trigonal ordered In0.5Ga0.5N [P3m1, no. 156], biaxially strained by -0.75% in the (0001) plane | DFT (r2SCAN) (remark: without LO-TO splitting) | highest optical phonon frequency at Γ: 669 cm⁻¹
α-OSn [P4/nmm, no. 129], biaxially strained by -2.25% in the (001) plane | DFT-LDA (remark: without LO-TO splitting) | highest optical phonon frequency at Γ: 512 cm⁻¹
IPW, free-standing 2D crystal | DFT (PBEsol) (remark: without LO-TO splitting) | highest optical phonon frequency at Γ: 307 cm⁻¹
hexagonal IrRu [P-6m2, no. 187] | DFT (PBE) (remark: without LO-TO splitting) | highest optical phonon frequency at Γ: 217 cm⁻¹
tetragonal ordered W0.5Mo0.5O3 [P4/n, no. 85] | DFT (PBE) (remark: without LO-TO splitting) | highest optical phonon frequency at Γ: 1013 cm⁻¹
rhombohedral N5V3Zr2 [R-3m, no. 166] | MACE-MPA-0 (machine-learned potential) (remark: without LO-TO splitting) | highest optical phonon frequency at Γ: 491 cm⁻¹
tetragonal O2Ti [P42/nmc, no. 137], under 8 GPa | PET-MAD-S 1.6 (machine-learned potential) (remark: without LO-TO splitting) | highest optical phonon frequency at Γ: 708 cm⁻¹ [measured: O2Ti (rutile, P42/mnm) at ambient pressure: highest zone-centre phonon = 826 cm⁻¹ (Raman-active B2g mode)]
cubic MgPb3 [Pm-3m, no. 221] | DFT (PBEsol) (remark: without LO-TO splitting) | highest optical phonon frequency at Γ: 121 cm⁻¹
alpha-PbO2-type H2Mg | DFT (PBE) (remark: without LO-TO splitting) | highest optical phonon frequency at Γ: 1457 cm⁻¹
tetragonal INaO4 [I41/a, no. 88] | CHGNet 0.3.0 (machine-learned potential) (remark: without LO-TO splitting) | highest optical phonon frequency at Γ: 766 cm⁻¹ [measured: highest zone-centre phonon = 847.3 cm⁻¹ (powder, 293 K, Raman)]
orthorhombic S3Sb2 [Pnma, no. 62], uniaxially strained by -1.5% along [010] | PBE+D3(BJ) (remark: without LO-TO splitting) | highest optical phonon frequency at Γ: 327 cm⁻¹
rock-salt PbSe [Fm-3m] | DFT (PBE) (remark: without LO-TO splitting) | highest optical phonon frequency at Γ: 33 cm⁻¹ [measured: zone-centre TO phonon = 44 cm⁻¹ (NaCl type, 77 K)]
cubic BaTiO3 [Pm-3m] | PET-OMAD-S+D3(BJ) (machine-learned potential) (remark: without LO-TO splitting) | highest optical phonon frequency at Γ: 467 cm⁻¹ [measured: BaTiO3 (P4mm): highest zone-centre phonon = 519 cm⁻¹ (polycrystal, Raman)]
tetragonal Ni2OSe [P4/mmm, no. 123] | CHGNet 0.3.0 (machine-learned potential) (remark: without LO-TO splitting) | highest optical phonon frequency at Γ: 380 cm⁻¹
hexagonal Au2Li [P6/mmm, no. 191] | DFT (r2SCAN) (remark: without LO-TO splitting) | highest optical phonon frequency at Γ: 186 cm⁻¹
trigonal Br4InNa [P3m1, no. 156], uniaxially strained by -0.5% along [11-20] | PBE+D3(BJ) (remark: without LO-TO splitting) | highest optical phonon frequency at Γ: 180 cm⁻¹
orthorhombic Ag3Sb [Pmm2, no. 25] | DFT (r2SCAN) (remark: without LO-TO splitting) | highest optical phonon frequency at Γ: 146 cm⁻¹
trigonal Te, uniaxially strained by +1.2% along [1-100] | DFT-LDA (remark: without LO-TO splitting) | highest optical phonon frequency at Γ: 125 cm⁻¹ [measured: unstrained Te (crystalline tellurium, P3121): highest zone-centre phonon = 142 cm⁻¹ (Raman scattering)]
GaAl2Sb3 [P3m1] | SevenNet-0+D3(BJ) (machine-learned potential) (remark: without LO-TO splitting) | highest optical phonon frequency at Γ: 291 cm⁻¹
rhombohedral GeN2Zn [R3m, no. 160], with the lattice vectors of ZnSiN2 | PBE+D3(BJ) (remark: without LO-TO splitting) | highest optical phonon frequency at Γ: 849 cm⁻¹ [measured: unstrained GeN2Zn (Pna21): highest zone-centre phonon = 785.9 cm⁻¹ (single crystal, polarized micro-Raman)]
cubic AsLi3 [Fm-3m, no. 225] | optB88-vdW (remark: without LO-TO splitting) | highest optical phonon frequency at Γ: 371 cm⁻¹
rhombohedral GaLuO3 [R-3, no. 148] | r2SCAN+D4 (remark: without LO-TO splitting) | highest optical phonon frequency at Γ: 671 cm⁻¹
C, free-standing 2D crystal, under an in-plane biaxial strain of +1.6% | GFN1-xTB (tight binding) (remark: without LO-TO splitting) | highest optical phonon frequency at Γ: 1405 cm⁻¹
tetragonal CGeSn2 [P-4m2, no. 115] | SevenNet-0 (machine-learned potential) (remark: doubtful: it relaxed to a cell whose proportions differ from the given one's by over 8%; without LO-TO splitting) | highest optical phonon frequency at Γ: 485 cm⁻¹